Crystal; Space group; Case; Functional; Remark; Result; expt.
Ta3Cu; Pm-3n; -; DFT-r2SCAN; -; "shear elastic modulus 83 GPa; elastic modulus 218 GPa"; -
Si4B30As4P; P-1; -; r²SCAN+rVV10; -; energy above the lowest-energy combination of other phases 17 meV per atom; -
cubic Al4GaCo4Fe4Si3; P-43m, cubic; -; DFT-r2SCAN; -; "shear elastic modulus 154 GPa; elastic modulus 379 GPa"; -
rhombohedral ThSrAs2; R-3m, rhombohedral; temperature: 300, grain: 50; r²SCAN+rVV10; -; "phonon thermal conductivity κ_ph in the direction where it is highest, from the Boltzmann equation with r2SCAN at 300 K 9.94 W/(m K); κ_L (avg., isotopically pure, 300 K, r2SCAN-BTE) 8.71 W/(m K); relative weight of four-phonon processes in the scattering of heat-conducting phonons at 300 K (r2SCAN Boltzmann transport) 9.2 %; thermal-conductivity-weighted median phonon mean free path at 300 K from r2SCAN BTE calculations 38.5 nm; r2SCAN-BTE κ_l ∥ a at 300 K 9.94 W/(m K); κ_L along b at 300 K (r2SCAN, phonon BTE) 9.94 W/(m K)"; -
monoclinic Ir2RhNi2; C2/m, monoclinic; -; r²SCAN+rVV10, from the optical spectrum; -; plasma frequency of the conduction electrons 4.61 eV; -
(10-10) rhombohedral Al2H3F3 surface; R32, rhombohedral; -; DFT-r2SCAN; -; surface energy γ 0.8 J/m²; -
tetragonal Al2CS; I-42d, tetragonal; wavelength: 405, thickness: 400, diameter: 20, bias: 0.8, gap: HSE06, bands: semilocal; AMSET (on r²SCAN's bands); -; "μ_e in the photodiode 392.8 cm² V⁻¹ s⁻¹; μ_h (photodiode) 66.1 cm² V⁻¹ s⁻¹"; -
(112) orthorhombic Cu3LaSr2O7 surface; Pmmm, orthorhombic; -; DFT-r2SCAN; -; surface energy γ 1.0 J/m²; -
triclinic V2Cu5O8; P-1, triclinic; -; r²SCAN+U; -; "D_calc 4.75 g/cm³; energy above the lowest-energy combination of other phases 17 meV per atom"; -
Tl2Ga4Te9; P4/m; (111) surface; DFT-r2SCAN; -; surface energy γ 0.2 J/m²; -
trigonal Ge5Te6Cl8; P-3, trigonal; -; r²SCAN+rVV10; -; computed E_gap 0.0 eV; -
Ba3GaBi3PF2; Pma2; -; r²SCAN+rVV10; -; computed E_gap 0.0 eV; -
triclinic KSbP2S6; P1, triclinic; -; DD-r²SCANH with spin-orbit coupling; -; computed E_gap 3.5 eV; KSbP2S6 (P21): band gap = 2.9 eV (powder, 295 K, UV-vis diffuse reflectance)
rhombohedral SnSb2Te4; R3m, rhombohedral; -; DFT-HSE06; -; computed E_gap 0.0 eV; -
orthorhombic aluminum arsenate; Cmmm, orthorhombic; -; DFT-HSE06; -; total magnetic moment per atom 0.0 Bohr magnetons per atom; -
orthorhombic PdMg5Ca; Cmcm, orthorhombic; -; DFT-r2SCAN; -; total magnetic moment per atom 0.0 Bohr magnetons per atom; -
orthorhombic SnPd3O8; Pmn2_1, orthorhombic; -; DFT-r2SCAN; -; compression modulus 204 GPa; -
Ba3O2; P4/nmm; -; r²SCAN+rVV10; the magnetic order is undecided; total magnetic moment per atom 0.0 Bohr magnetons per atom; -
monoclinic SbTe4; P2_1/m, monoclinic; -; G0W0 from r²SCAN; -; "G0W0 electron lifetime at 2 eV 7.9 fs; electron inelastic mean free path λ at 2 eV in the G0W0 approximation 5.5 nm; electron inelastic mean free path λ at 5 eV in the G0W0 approximation 3.8 nm; hot-hole lifetime at 2 eV (G0W0) 6.6 fs; hot-hole inelastic mean free path λ_h at 2 eV from one-shot GW 5.3 nm"; -
(01-15) rhombohedral Mo3MgTe4I4 surface; R3m, rhombohedral; -; r²SCAN+rVV10; may be polar; surface energy γ 0.4 J/m²; -
(010) orthorhombic Y2Te3S2 surface; Cmcm, orthorhombic; -; DFT-r2SCAN; -; surface energy γ 0.1 J/m²; -
monoclinic LiLa2O6As; C2, monoclinic; -; DFT-r2SCAN; -; "shear elastic modulus 41 GPa; elastic modulus 109 GPa"; -
hexagonal Sn3Th3La2B; P6_3/mcm, hexagonal; -; DFT-r2SCAN; -; computed E_gap 0.0 eV; -
hexagonal Ir3Zr3Hf2; P6_3/mcm, hexagonal; -; DFT-r2SCAN; -; "ω_log (r2SCAN) 7.6 meV; clean-limit London penetration depth (r2SCAN) 103 nm; ξ_clean (r²SCAN) 54 nm; relative width of the superconducting gap distribution on the Fermi surface (r2SCAN functional) 53 %; r2SCAN product λ⟨ω²⟩ of EPC constant and mean square phonon frequency 104 meV²"; -